{"formula": "TaNb3", "sg": "Fm-3m", "xc": "revPBE", "average volume per atom [Å3/atom]": 18}
{"formula": "Al₂Cu₅Ni", "sg": "R3̄m", "case": "-1% biaxial strain in the (11-20) plane", "xc": "EAM (force field)", "average volume per atom [Å3/atom]": 13}
{"formula": "MoO₃", "case": "2D sheet, -1.2% biaxial strain in its plane", "xc": "SevenNet-0 (machine-learned potential)", "strain energy Es [meV/atom]": 2.292, "average in-plane stress (tensile positive) [N/m]": -1.718}
{"formula": "VGaAg₂Te₄", "sg": "I4̄", "case": "+3% uniaxial strain along [001]", "xc": "DFT-PBE", "highest spin magnetic moment among all atomic sites [μ_B]": 1.784}
{"formula": "La2YLuO6", "sg": "Pm", "xc": "MACE-MPA-0 (machine-learned potential)", "average volume per atom [Å3/atom]": 15}
{"formula": "Cd₇MgO₈", "sg": "R3m", "xc": "SevenNet-l3i5+D3(BJ) (machine-learned potential)", "average volume per atom [Å3/atom]": 16}
{"formula": "ZrSrC₂I₂", "sg": "Cm", "case": "+1.6% biaxial strain in the (001) plane", "xc": "PBE+D3(BJ)", "distance from Zr to its farthest first-shell neighbor [angstrom]": 2.672, "strain along the (001) plane normal [%]": -0.898}
{"formula": "hexagonal GeSb₄Te₇", "sg": "P3̄m1", "case": "+2.4% biaxial strain in the (0001) plane", "xc": "r2SCAN+rVV10", "strain energy Es [meV/atom]": 8.527, "average in-plane stress (tensile positive) [GPa]": 1.751}
{"formula": "SnZnSc₂O₆", "sg": "P6̄m2", "xc": "DFT-PBEsol", "conduction-band effective mass [m₀]": 0.45}
{"formula": "AgLiH₂", "sg": "R3̄m", "xc": "HSE06@PBE", "calculated band gap Eg [eV]": 1.3}
{"formula": "InGa3N4", "sg": "P3m1", "case": "-2% uniaxial strain along [0001]", "xc": "PBE+D4", "average volume per atom [Å3/atom]": 12}
{"formula": "AlInAs₂", "sg": "P3m1", "case": "+2.4% uniaxial strain along [0001]", "xc": "PET-OMAD-S (machine-learned potential)", "average volume per atom [Å3/atom]": 26}
{"formula": "LaSb₅O₁₂", "sg": "R3̄m", "measured": "volume = 13.96 Å³/atom (293 K, diffraction)", "xc": "PET-OMat-S (machine-learned potential)", "average volume per atom [Å3/atom]": 15}
{"formula": "V₂TiHfO₈", "sg": "Imm2", "case": "-0.8% biaxial strain in the (001) plane", "xc": "PET-OMat-S (machine-learned potential)", "strain energy Es [meV/atom]": 1.468, "average in-plane stress (tensile positive) [GPa]": -2.774}
{"formula": "InSc₂B₂N₅", "sg": "R3̄m", "xc": "DFT-PBEsol", "mass per unit volume [g cm⁻³]": 5.354, "mean distance to the closest neighbouring atom [angstrom]": 2.060, "lattice parameter a [angstrom]": 2.976, "c-axis length [angstrom]": 35.95, "mean distance d_avg of the 6 nearest atoms from the B site [angstrom]": 1.975}
{"formula": "Zr₂S₃Te", "sg": "P3m1", "case": "-1.5% biaxial strain in the (0001) plane", "xc": "PBE+rVV10L", "density of electronic states g(E) within roughly 0.2 eV on either side of the Fermi level [states/eV per atom]": 0.535}
{"formula": "BaBrI", "sg": "F4̄3m", "case": "at 4 GPa", "xc": "PET-OMAD-S+D3(BJ) (machine-learned potential)", "remark": "without LO-TO splitting", "highest-frequency Γ mode without LO–TO splitting [cm⁻¹]": 128}
{"formula": "MgZnO2", "sg": "P3m1", "measured": "MgZnO2 (alloy, P63mc): band gap = 4.5 eV (film)", "xc": "PBE0@PBE", "calculated Eg (direct) [eV]": 3.854}
{"formula": "MgSrS₂", "sg": "R3̄m", "xc": "HSE06@PBE", "calculated Eg (direct) [eV]": 4.075}
{"formula": "ferroelectric TaLiO₃", "sg": "R3c", "xc": "MACE-MPA-0 (machine-learned potential)", "ΔE (vs. Pnma phase) [meV/atom]": -112.6}
{"formula": "Sb₂RuAlO₆", "sg": "C2/m", "case": "at 12 GPa", "xc": "DFT-PBEsol", "lattice parameter a [angstrom]": 5.602, "length of lattice vector b [angstrom]": 5.217, "c-axis length [angstrom]": 7.440, "mass per unit volume [g cm⁻³]": 7.157, "mean distance to the closest neighbouring atom [angstrom]": 1.911}
{"formula": "Sn₂VS₃Se₃", "sg": "P3m1", "case": "-3% biaxial strain in the (0001) plane", "xc": "PBE+D3(BJ)", "average volume per atom [Å3/atom]": 21}
{"formula": "WSe₂", "case": "2D sheet, on the lattice of WS2", "xc": "DFT-r2SCAN", "calculated band gap Eg [eV]": 1.7}
{"formula": "Si₅C₃", "sg": "Cm", "case": "-2.4% biaxial strain in the (001) plane", "xc": "Tersoff (force field)", "average volume per atom [Å3/atom]": 12}